{"compound": "KLaCd2O4", "space_group": "P4/mmm", "system": "-0.5% uniaxial strain along [100]", "method": "SevenNet-0 (machine-learned potential)", "volume [Å³ per atom]": 16.8}
{"compound": "MnBr2", "space_group": "C2/m", "method": "rVV10", "mean distance from the Br site to its 3 nearest neighbours [Å]": 2.706}
{"compound": "Sr2OCl2", "space_group": "Cmmm", "method": "GLLB-SC", "calculated band gap [eV]": 7.21}
{"compound": "KLiNb2O6", "space_group": "C2", "system": "+2.4% biaxial strain in the (001) plane", "method": "PBEsol", "remark": "doubtful", "electron effective mass [electron masses]": 3.01}
{"compound": "antifluorite Li2S", "space_group": "Fm-3m", "method": "PBE", "volume [Å³ per atom]": 15.4, "experimental value": "volume = 15.62 Å³/atom (diffraction)"}
{"compound": "AgIn", "space_group": "C2/m", "system": "-1.5% biaxial strain in the (001) plane", "method": "LDA", "remark": "doubtful", "energy relative to the unstrained cell [meV/atom]": 2.835}
{"compound": "10H-SiC", "space_group": "P3m1", "method": "GFN1-xTB (tight binding)", "volume [Å³ per atom]": 11.3, "experimental value": "volume = 10.34 Å³/atom (diffraction)"}
{"compound": "Cd2ZnS2Se", "space_group": "Imm2", "system": "-1.2% uniaxial strain along [010]", "method": "PBEsol", "lowest optical phonon at the zone centre (negative if imaginary) [cm⁻¹]": 52.69}